Within DFT-PBEsol, BaAg2Se2 [I4/mmm] (remark: doubtful: it includes the strain energy of another functional's geometry) is found to have an E_form of -0.84 eV atom⁻¹.
Within DFT-r2SCAN, the lead hafnium zirconium sulfide Pb3HfZr2S9 [#65] is found to have an E_form of -1.16 eV atom⁻¹.
Within MACE-MPA-0 (machine-learned potential), intermetallic Pd3Fe [#139] is found to have an E_form of -0.10 eV atom⁻¹. In experiments on Pd3Fe (Pm-3m), the formation enthalpy is -63.99 kJ/mol (high-temperature direct synthesis calorimetry).
Within DFT-PBEsol, rock-salt SnSe [Fm-3m] is found to have an E_form of -0.45 eV atom⁻¹. Experiment gives SnSe (Pnma) a formation enthalpy of -88.7 kJ/mol (298.15 K).
Within rev-vdW-DF2, HfNbSe2Te2 [#156] is found to have an E_form of -0.79 eV atom⁻¹.
the bismuth platinum tin oxide Bi2PtSnO6 [#148] was studied in DFT-PBE (remark: doubtful: it includes the strain energy of another functional's geometry), where its E_form equals -0.90 eV atom⁻¹.
Ga2TeSe [#187] (ordering with P-6m2 symmetry, 35% of pairs unlike) was studied in DFT (LDA) (remark: doubtful: it includes the strain energy of another functional's geometry), where its E_form equals -0.40 eV atom⁻¹.
SnGeO4 [#65] was studied in DFT-r2SCAN (remark: doubtful: it includes the strain energy of another functional's geometry), where its E_form equals -1.82 eV atom⁻¹.